Calculated properties

Task: estimate the r2SCAN result for orthorhombic TiNiSi2 (Cmcm, orthorhombic).
Answer: Debye temperature from elastic wave velocities 560.1 K

Q: What does r2SCAN give for BaC2 (C2/c)?
A: The Debye temperature from elastic wave velocities is 180.2 K.

Task: estimate the PBEsol result for monoclinic Rb2SrZn2S4 (C2/m, monoclinic).
Answer: Debye temperature from elastic wave velocities 238.1 K

Q: What does PBEsol give for orthorhombic VMnIrAu (Pmmm, orthorhombic) (remark: doubtful)?
A: The Debye temperature from elastic wave velocities is 402.6 K.

Q: What does PBEsol give for orthorhombic PdAu5Ag4 (Cmmm, orthorhombic)?
A: The Debye temperature from elastic wave velocities is 199.0 K.

Q: What does PBEsol give for GeHfO4 (Amm2)?
A: The Debye temperature from elastic wave velocities is 215.0 K.

Q: What does LDA give for BaYSe2Cl (P4/mmm)?
A: The Debye temperature from elastic wave velocities is 250.4 K.

Task: estimate the PBEsol result for monoclinic ordered Cs2Mg0.5Cd0.5Ge (C2/m, monoclinic).
Answer: Debye temperature from elastic wave velocities 113.6 K

Task: estimate the r2SCAN result for orthorhombic ZrCoGa2 (Cmcm, orthorhombic).
Answer: Debye temperature from elastic wave velocities 418.3 K

Task: estimate the r2SCAN result for orthorhombic CaAuO2 (Cmmm, orthorhombic).
Answer: Debye temperature from elastic wave velocities 324.4 K

Task: estimate the SG4 result for orthorhombic Hf2Ti2N (Cmmm, orthorhombic).
Answer: Debye temperature from elastic wave velocities 280.7 K

Q: What does r2SCAN give for In2Se3S2 (Cm)?
A: The Debye temperature from elastic wave velocities is 213.1 K.

Task: estimate the PBEsol result for trigonal ordered In0.5Ga0.25Al0.25N (P3m1, trigonal).
Answer: Debye temperature from elastic wave velocities 486.1 K

Task: estimate the PET-MAD-S 1.6 (machine-learned potential) result for In7AlN8 (Amm2).
Answer: Debye temperature from elastic wave velocities 412.0 K

Task: estimate the MACE-MPA-0 (machine-learned potential) result for tetragonal Mg2CoPN4 (I-42m, tetragonal).
Answer: Debye temperature from elastic wave velocities 637.5 K

Task: estimate the SOGGA11 result for orthorhombic ordered In0.75Ga0.25As0.75Sb0.25 (Amm2, orthorhombic).
Answer: Debye temperature from elastic wave velocities 200.5 K

Task: estimate the BEEF-vdW result for full-Heusler FeCo2In.
Answer: Debye temperature from elastic wave velocities 369.2 K

Task: estimate the r2SCAN result for Ba3Al2Ge2 (Immm).
Answer: Debye temperature from elastic wave velocities 233.7 K

Q: What does HSE06 give for Nb2CoZn (P4/mmm)?
A: The Debye temperature from elastic wave velocities is 347.0 K.

Q: What does PET-OMAD-S (machine-learned potential) give for Sn2Si2CGe3 (Cmm2)?
A: The Debye temperature from elastic wave velocities is 322.8 K.

Q: What does r2SCAN give for rhombohedral Ba2PdTe (R-3m, rhombohedral)?
A: The Debye temperature from elastic wave velocities is 167.7 K.

Task: estimate the r2SCAN result for rhombohedral Al6N5As (R3, rhombohedral).
Answer: Debye temperature from elastic wave velocities 766.1 K

Task: estimate the r2SCAN result for orthorhombic TaNi3.
Answer: Debye temperature from elastic wave velocities 396.3 K

As measured, Fe (Im-3m) has a Debye temperature of 470 K (compiled low-temperature limit).
Q: What does PBEsol give for bcc iron?
A: The Debye temperature from elastic wave velocities is 525.2 K.

Q: What does AM05 give for rhombohedral LaTlSeTe (R3m, rhombohedral)?
A: The Debye temperature from elastic wave velocities is 171.9 K.

Task: estimate the r2SCAN result for tetragonal Rb2TeCl4I2 (I4/m, tetragonal).
Answer: Debye temperature from elastic wave velocities 115.5 K

Task: estimate the rev-vdW-DF2 result for monoclinic LiBiO2 (P2_1/m, monoclinic).
Answer: Debye temperature from elastic wave velocities 267.1 K

Task: estimate the PBEsol result for monoclinic Ir3PtPd3Al (C2/c, monoclinic).
Answer: Debye temperature from elastic wave velocities 356.7 K

Task: estimate the PBEsol result for hexagonal LaSH (P-6m2, hexagonal).
Answer: Debye temperature from elastic wave velocities 403.1 K

Task: estimate the PET-OMat-S (machine-learned potential) result for tetragonal YVNO (P4/mmm, tetragonal).
Answer: Debye temperature from elastic wave velocities 588.8 K

Task: estimate the r2SCAN result for orthorhombic TaMo6Cr (Cmmm, orthorhombic).
Answer: Debye temperature from elastic wave velocities 436.1 K

Q: What does PBEsol give for triclinic InPS2Se2 (P1, triclinic)?
A: The Debye temperature from elastic wave velocities is 192.5 K.